Ni5As (Cmmm) | MACE-MPA-0 (machine-learned potential) | B_0: 199 GPa
Hf2N2S (Immm, no. 71), at the lattice parameters of Hf2N2Se | hybrid DFT (HSE06) | calculated electronic band gap: 3.22 eV
CdHgSe2 (R3m) | vdW-DF2 | calculated electronic band gap: 0.00 eV
Hf3NbCN3 (I4mm) | DFT (PBEsol) | C33: 575.6 GPa | C44: 146.1 GPa | Poisson's ratio (Hill): 0.233 | longitudinal sound velocity v_l (polycrystalline): 6.487 km s⁻¹ | shear sound speed (polycrystalline): 3.828 km s⁻¹ | Debye temperature from elastic wave velocities: 561.1 K
ZrPdSn (F-43m) | PET-MAD-S 1.6 (machine-learned potential) (remark: without LO-TO splitting) | highest-frequency Γ mode without LO–TO splitting: 200 cm-1
Fe2Se3 (R-3c) | hybrid DFT (HSE06) | frequency of the lowest Γ-point optical mode (negative values denote imaginary frequencies): 138.2 cm-1
MgZn3Se3Te (P3m1, no. 156), (11-20) biaxial strain, ε = +0.5% | DFT (r2SCAN) | atomic volume: 25.2 Å3/atom
SbS2 (C2/m), -0.5% biaxial strain in the (001) plane | r2SCAN+D3(BJ) | lattice constant a: 13.61 Å | lattice parameter b: 3.903 Å | c: 5.510 Å | density: 4.468 g/cm³ | average nearest-neighbor distance ⟨d_NN⟩: 2.321 Å | shortest S–neighbor distance in the first coordination shell: 2.060 Å
H4SnP2F2 (C2/m, no. 12), (001) biaxial strain, ε = -1% | r2SCAN+D3(BJ) | lattice constant a: 12.16 Å | lattice parameter b: 3.959 Å | c: 5.482 Å | density: 2.904 g/cm³ | average nearest-neighbor distance ⟨d_NN⟩: 1.609 Å | shortest H–neighbor distance in the first coordination shell: 1.405 Å
Bi3ScS3Te3 (Pm, no. 6) | PET-OMat-S+D3(BJ) (machine-learned potential) | B_0: 36 GPa
Hf3SSe3Te2 (P3m1, no. 156) | r2SCAN+D3(BJ) | electronic DOS in a window of about ±0.2 eV centered on the Fermi energy: 0.157 states/eV per atom
fergusonite lanthanum niobate (C2/c, no. 15), (001) biaxial strain, ε = -2.4% | DD-PBE0 | calculated smallest valence-to-conduction band gap at the same k-point: 5.842 eV [expt.: unstrained LaNbO4 (monoclinic fergusonite, C2/c): band gap 4.35 eV (powder, UV-vis diffuse reflectance)]
MgZnHfTiN4 (P2/m) | DFT (LDA) | atomic volume: 10.1 Å3/atom
BeCdPb2P4 (I-4) | PET-OMAD-S (machine-learned potential) (remark: without LO-TO splitting) | highest-frequency Γ mode without LO–TO splitting: 546 cm-1
ZrAs2O6F2 (P-3m1), at 6 GPa | HSE06+D3 | atomic volume: 12.3 Å3/atom
Au3AgCu2 (P4/mmm, no. 123) | EAM (force field) | atomic volume: 15.2 Å3/atom
La2YTl3Se6 (C2/m) | DFT (PBEsol) | B_0: 42 GPa
Y3Sc3CuSi2 (P-62m) | DFT (PBEsol) | E_form: -0.49 eV/atom
HfTiSi (I4/mmm, no. 139) | DFT (r2SCAN) | phonon resistivity ρ_ph perpendicular to c at T = 300 K: 33.09 μΩ cm | c-axis electron-phonon resistivity at 300 K: 36.32 μΩ cm | electron-phonon coupling strength λ: 0.513 | electronic mean free path at T = 300 K: 3.645 nm
TiNbGaAl (Pmmm, no. 47), (100) biaxial strain, ε = -2% | hybrid DFT (HSE06) (remark: doubtful: the k-mesh, or the interpolation on it, may be too coarse) | electronic DOS in a window of about ±0.2 eV centered on the Fermi energy: 0.376 states/eV per atom
Ga3Al2N2As3 (I-4m2, no. 119), at the lattice parameters of Ga3Al2N2P3 | DFT (PBEsol) | electronic DOS in a window of about ±0.2 eV centered on the Fermi energy: 0.113 states/eV per atom
NiBi2 (C2/m), +0.8% uniaxial strain along [001] | PBEsol+DMFT | calculated electronic band gap: 0.00 eV
Pb4SSe2Te (P2/m) | PET-MAD-S 1.6 (machine-learned potential) | E_form: -0.62 eV/atom
In2AlP2As (Cm, no. 8), at p = 1 GPa | hybrid DFT (HSE06) | frequency of the lowest Γ-point optical mode (negative values denote imaginary frequencies): 47.58 cm-1